Experimentally, unstrained CoCl2 (rhombohedral, R-3m) has an ordered moment of 3.1 μB (for Co, neutron diffraction). PBE+rVV10L gives CdCl2-type CoCl2 (+1.6% strain along the [11-20] axis, no transverse cell relaxation) a largest atomic spin magnetic moment of 2.526 μ_B. r²SCAN gives RbMn3F12 (I4/m) a largest atomic spin magnetic moment of 4.540 μ_B. PBE+U gives orthorhombic K2VO3F (Pnma) a largest atomic spin magnetic moment of 0.000 μ_B. GGA-PBE gives orthorhombic NiCu (Pmmn) a largest atomic spin magnetic moment of 0.266 μ_B. HSE gives orthorhombic Cs2MnTe2 (Ibam) a largest atomic spin magnetic moment of 4.488 μ_B. When NiCO3 (R-3c) is measured, the ordered moment is 1.9 μB (for Ni, at 4.5 K, by neutron diffraction, on a powder). GGA-PBE predicts that rhombohedral NiCO3 (R-3c) has a largest atomic spin magnetic moment of 1.583 μ_B. GGA-PBE gives MnZnTe2 (Cm) (+1.5% biaxial strain in the (010) plane) a largest atomic spin magnetic moment of 4.053 μ_B, a strain energy per atom of 2.696 meV per atom and an average of the two in-plane principal stresses (tension taken as positive) of 1.067 GPa. HSE03 gives cubic Cs2MoCl6 (Fm-3m) a largest atomic spin magnetic moment of 1.778 μ_B.